Simulation summary

Crystal & Symmetry & Case & Method & Remark & Result & measured \\
\hline
monoclinic Ba$_{2}$SiO$_{2}$S$_{2}$ & P2$_{1}$/m & - & HSE06 hybrid DFT & - & computed lowest direct bandgap 4.454 eV & - \\
orthorhombic BaIrP (barium iridium phosphide) & Cmce & (010)-oriented surface, 7.7 Å thick layer & HSE06 hybrid DFT & doubtful & computed lowest direct bandgap 0.246 eV & - \\
orthorhombic Al$_{2}$Se$_{3}$ (aluminum selenide) & Imm2 & (110)-oriented surface, 10.9 Å thick layer & GW (G0W0 from r2SCAN) & - & computed lowest direct bandgap 3.956 eV & bulk Al2Se3 (wurtzite, P63mc): band gap = 3.1 eV (298 K) \\
LiInI4O12 & P-1 & sheet, 1 layer & HSE06+D3 & - & computed lowest direct bandgap 4.891 eV & bulk LiInI4O12 (P-1): band gap = 4.27 eV (optical diffuse reflectance) \\
cubic Sc$_{2}$CrH$_{6}$ (scandium chromium hydride) & Fm-3m & - & HISS & - & computed lowest direct bandgap 1.845 eV & - \\
tetragonal ordered Cd$_{0.4}$Hg$_{0.4}$Zn$_{0.2}$Se (100) & I-4m2 & 8.5 Å thick layer & r2SCAN meta-GGA & - & computed lowest direct bandgap 1.180 eV & - \\
rhombohedral CdInSbSe (11-20) & R3m & 11.2 Å thick layer & HSE06 hybrid DFT & - & computed lowest direct bandgap 1.465 eV & - \\
tetragonal K$_{2}$HgSnSe$_{4}$ (potassium mercury tin selenide) & I-42m & (100)-oriented surface, 12.0 Å thick layer & HSE06 hybrid DFT & - & computed lowest direct bandgap 2.617 eV & - \\
monoclinic CuGeSiP$_{3}$ (010) & Cm & 3.7 Å thick layer & HSE06 hybrid DFT & - & computed lowest direct bandgap 1.628 eV & - \\
TeP2O6F2 & P-3 & - & N12-SX & - & computed lowest direct bandgap 5.369 eV; hole effective mass (harmonic mean over directions) 2.894 mₑ & - \\
triclinic ScPS$_{4}$ & P-1 & - & rVV10 & - & computed lowest direct bandgap 1.687 eV & - \\
NaTaOCl4 & C2/m & sheet, 1 layer & r2SCAN+D3(BJ) & - & computed lowest direct bandgap 3.437 eV & - \\